First-principles data

| Compound | Symmetry | Functional | Volume [Å^3/atom] | lab value |
|---|---|---|---|---|
| V-phase Sc2AlSi2 | - | r²SCAN | 17 | - |
| tetragonal Ag4 Te4 Tl5 | I4/m | r²SCAN | 29 | - |
| LiZrPd6 | Fm-3m | r²SCAN | 15 | - |
| orthorhombic Al1 Si1 Y1 | Cmcm | r²SCAN | 20 | volume 19.57 Å³/atom (diffraction) |
| orthorhombic O4 V1 W1 | Pbcn | r²SCAN | 10 | - |
| TlAl31Ge16Te16 | P2 | HSEsol | 26 | - |
| β-CuSCN | R3m | HSE06 | 18 | CuSCN (Pbca): volume 16.53 Å³/atom (diffraction) |
| triclinic As2 Ca1 P1 | P-1 | r2SCAN+rVV10 | 22 | - |
| CaHfIr2 | P4/mmm | r²SCAN | 18 | - |
| tetragonal Cu1 Ga2 Te4 | I-4 | r²SCAN | 29 | - |
| tetragonal Al12 Na1 | I4/mmm | r²SCAN | 18 | - |
| orthorhombic Cu1 Hg2 In1 S4 | Pmn2_1 | r²SCAN | 24 | - |